First-principles data

PtAs2 (space group Pa-3) | DFT-PBEsol | compression modulus 156 GPa [experimental value: bulk modulus 224 GPa (cubic pyrite, powder, synchrotron X-ray diffraction in diamond anvil cell)]
rhombohedral InGa2BSb4 (space group R3m) | DFT-PBEsol | compression modulus 55 GPa
orthorhombic Hf2Zr2CN3 (space group Pmmm) | PET-OMAD-S (machine-learned potential) | compression modulus 240 GPa
orthorhombic TaNbMo2P4 (space group Amm2) | DFT-PBEsol | compression modulus 220 GPa